Simulation summary

Ti3Al2O (P4_132, cubic)
functional: DFT (r2SCAN)
V/N: 13.6 Å³ per atom

PrRh2Ge2 (I4/mmm, tetragonal)
functional: DFT (r2SCAN)
V/N: 18.3 Å³ per atom
experimental value: volume 17.95 Å³/atom (diffraction)

AlTa3N4 (Pm-3m, cubic)
functional: DFT (r2SCAN)
V/N: 10.3 Å³ per atom

SrNi2As2 (I4/mmm, tetragonal)
functional: DFT-PBEsol
V/N: 17.1 Å³ per atom

TaCo4Ga3 (I4/mmm, tetragonal)
functional: DFT (r2SCAN)
V/N: 12.3 Å³ per atom

GdCuAs2 (P4/nmm, tetragonal)
functional: DFT (r2SCAN)
V/N: 19.0 Å³ per atom

ZnSc2O4 (Pnma, orthorhombic)
functional: DFT (r2SCAN)
V/N: 11.9 Å³ per atom

BaB2S4 (Cc, monoclinic)
functional: r²SCAN+rVV10
V/N: 21.0 Å³ per atom
experimental value: volume 20.99 Å³/atom (diffraction)

Ti2WSi6 (C222, orthorhombic)
functional: DFT (r2SCAN)
V/N: 13.7 Å³ per atom

TaNbC2 (R-3m, rhombohedral)
functional: DFT (r2SCAN)
V/N: 11.2 Å³ per atom

HfGe2 (Cmcm)
functional: DFT (r2SCAN)
V/N: 17.8 Å³ per atom
experimental value: volume 18.03 Å³/atom (diffraction)

Rh2Ir (Cmcm)
functional: DFT (r2SCAN)
V/N: 13.9 Å³ per atom

RuSi2 (Cmce, orthorhombic)
functional: DFT (r2SCAN)
V/N: 13.9 Å³ per atom

CrGe2 (I4/mmm, tetragonal)
functional: DFT (r2SCAN)
V/N: 15.4 Å³ per atom

TiNb3C4 (Pm-3m, cubic)
functional: DFT (r2SCAN)
V/N: 11.0 Å³ per atom

antiperovskite Sc3InN (Pm-3m, cubic)
functional: DFT (r2SCAN)
V/N: 17.7 Å³ per atom
experimental value: volume 17.60 Å³/atom (diffraction)

β-Ga2O3 (C2/m, monoclinic), no spin
functional: DFT (r2SCAN)
V/N: 10.5 Å³ per atom
experimental value: Ga2O3 (C2/m): volume 10.44 Å³/atom (273 K, diffraction)

Sc3Hf5N8 (R-3m, rhombohedral)
functional: DFT (r2SCAN)
V/N: 11.5 Å³ per atom

Er3AlC (Pm-3m, cubic)
functional: DFT (r2SCAN)
V/N: 22.2 Å³ per atom

Ta4Co4Si7 (I4/mmm, tetragonal)
functional: DFT (r2SCAN)
V/N: 12.7 Å³ per atom

Y2Hf2N3 (C2/m, monoclinic)
functional: DFT (r2SCAN)
V/N: 15.1 Å³ per atom

Y4Al6O15 (C2/c, monoclinic)
functional: DFT (r2SCAN)
V/N: 12.3 Å³ per atom

SrCuScTe3 (Cmcm, orthorhombic)
functional: DFT (r2SCAN)
V/N: 28.1 Å³ per atom

Zr2MoIn (Fm-3m, cubic)
functional: DFT (r2SCAN)
V/N: 20.3 Å³ per atom